First-principles data

* MoSeTe in Pm, #6, two-dimensional crystal, 1-layer: PBE+D3(BJ) density of states within about 0.2 eV of the Fermi level 0.283 states/eV per atom
* Pd in Fm-3m, (111) surface, 17.9 Å film: LDA work function 5.67 eV [measured: work function = 5.9 eV ((111) face)]
* zinc-blende SiGe: LDA volume 20.6 Å³/atom
* SnSeS in Imma, #74: LDA (remark: doubtful: it includes the strain energy of another functional's geometry) energy of mixing from SnS2 and SnSe2 in the Fd-3m structure 2.335 meV/atom
* Bi5SbTe6 in P3m1, #156, neutral vacancy on the tellurium sublattice (site 3 of 6), 36-atom cell, μi = μi(pure element): RPBE+D3 (remark: doubtful: it includes the strain energy of another functional's geometry) formation energy 1.77 eV
* B1 lithium chloride: PBEsol volume 16.2 Å³/atom [measured: volume = 17.00 Å³/atom (diffraction)]
* iron(110) surface in Fm-3m, #225, film 3.6 angstroms in thickness: PW91 (remark: doubtful) surface energy 3.40 J/m2 [measured: Fe (phase not stated): mean surface energy = 2.1 J/m² (generally measured just below melting point)]
* B31 rhodium germanide(001) surface, film 12.9 angstroms in thickness: PBEsol computed band gap 0.00 eV [measured: bulk RhGe (Pnma): band gap = 0 eV (a metal, no gap)]
* CdHgTe2(11-20) surface in R3m, #160, film 9.4 angstroms in thickness: HSE06 computed smallest direct gap 1.546 eV
* GeSi5(100) surface in I-4m2, #119, H-terminated 3.9 Å slab: PBEsol surface energy relative to the bulk and H2 molecules 0.193 J/m²
* tetrataenite (NiFe): PBEsol magnetic moment 1.60 μB/atom [measured: NiFe (alloy, Fm-3m): saturation moment per atom = 1.64 μB (magnetic induction)]
* HfPtSi2 in Pmc2_1, #26, neutral vacancy on the silicon sublattice (next to 4 Hf, 2 Pt and 4 Si), 32 atoms per supercell: PBEsol (remark: doubtful: it relaxed to a cell whose proportions differ from the given one's by over 8%) density of states within about 0.4 eV of the Fermi level 0.477 states/eV per atom